We ran r²SCAN on MgZnSi₂P₄ [Pc] and found that its volume is 19.9 Å³/atom.
We ran r²SCAN on ZrHg₂GeTe [P4/nmm] and found that its volume is 24.9 Å³/atom.
We ran r²SCAN on TlAuO₂ [Cmcm] and found that its volume is 19.1 Å³/atom.
We ran r2SCAN+U on KMnCl₃ (potassium manganese chloride) [P4/mbm] and found that its volume is 25.1 Å³/atom.
We ran r2SCAN+rVV10 on Y₂CI₂ [R-3m] and found that its volume is 26.9 Å³/atom.
When BaAlSi₅O₂N₇ [P1] is calculated with r²SCAN, the volume is 12.2 Å³/atom.
We ran r2SCAN+rVV10 on NaB₃O₅ (sodium triborate) [C2/c] and found that its volume is 9.5 Å³/atom. When NaB3O5 (P21/c) is measured, the volume is 11.12 Å³/atom (diffraction).
We ran r2SCAN+D4 on CNSI [P2₁] and found that its volume is 26.0 Å³/atom.
We ran r2SCAN+U+rVV10 on RbNiWCl6 [P3m1] and found that its volume is 28.2 Å³/atom.
When Nb₂AuC [P6₃/mmc] is calculated with r2SCAN+rVV10, the volume is 14.8 Å³/atom.
We ran r²SCAN on SrCd₂ [Imma] and found that its volume is 28.9 Å³/atom. Experiment gives SrCd2 (Imma) a volume of 28.46 Å³/atom (diffraction).
We ran r²SCAN on TaN (tantalum nitride) [I4₁md] (treated as non-magnetic) and found that its volume is 10.8 Å³/atom. Experiment gives TaN (P6/mmm) a volume of 11.31 Å³/atom (diffraction).
When Mn₂GeTe₃ [R-3m] is calculated with r2SCAN+rVV10, the volume is 24.9 Å³/atom.
We ran r²SCAN on Fe₄BeB [I422] and found that its volume is 9.7 Å³/atom.
We ran r2SCAN+U on Li3V2O5 [P21/m] and found that its volume is 8.7 Å³/atom.
We ran r2SCAN+rVV10 on Ba₂S₃ [I4₁md] and found that its volume is 28.5 Å³/atom.
We ran r2SCAN+U on MnCr₂O₅ [Cc] and found that its volume is 9.8 Å³/atom.
We ran r2SCAN+U on Sr₂CoSbO₆ [C2/m] (treated as non-magnetic) and found that its volume is 11.8 Å³/atom.
When Ca₂YbRuO₆ [P2₁/c] is calculated with r²SCAN, the volume is 12.5 Å³/atom.
We ran r2SCAN+rVV10 on Mn₂O(PO₄) [C2/c] and found that its volume is 11.3 Å³/atom.
When Na2Au2In [P-3m1] is calculated with r²SCAN, the volume is 23.4 Å³/atom.
We ran LAK on K₂SrP₆ [R-3m] and found that its volume is 27.4 Å³/atom.
We ran r²SCAN on Na2CoO3 [Cmme] and found that its volume is 15.8 Å³/atom.
We ran PBE on EuNiIn2 [Cmcm] and found that its volume is 22.6 Å³/atom. Experiment gives it a volume of 22.41 Å³/atom (diffraction).